DFT results

r2SCAN+rVV10 run on PbAs2Se2Te2 (R-3m), on the lattice of PbAs2S2Te2 (remark: without LO-TO splitting) finished: maximum zone-center phonon frequency (no LO-TO splitting) = 223 cm^-1
PBE+U run on Gd2PdGa8Al4 (P4/nbm) finished: largest local magnetic moment (spin contribution) = 6.930 μB
LAK run on zinc-blende Si0.5Ge0.5 finished: bulk modulus = 81 GPa
PBE run on ScFe6Ge6 (P6/mmm), no spin finished: cell volume per atom = 13.4 A^3/atom [experiment: ScFe6Ge6 (P6/mmm): volume = 13.66 Å³/atom (diffraction)]
MACE-MPA-0 (machine-learned potential) run on AlNbC2 (P-6m2) (remark: without LO-TO splitting) finished: maximum zone-center phonon frequency (no LO-TO splitting) = 607 cm^-1
PBEsol run on ordered Sn0.5GeSi1.5N4 (C2), +1% biaxial strain in the (001) plane finished: electron effective mass m* = 0.30 m0
LDA run on NbHfS3Te (P3m1), at 0.5 GPa finished: DOS near EF (about ±0.2 eV) = 0.570 states/eV per atom
SevenNet-l3i5 (machine-learned potential) run on ordered CrSe0.25Te0.75 (P4mm) (remark: doubtful: it includes the strain energy of another functional's geometry) finished: formation energy per atom = -0.09 eV atom⁻¹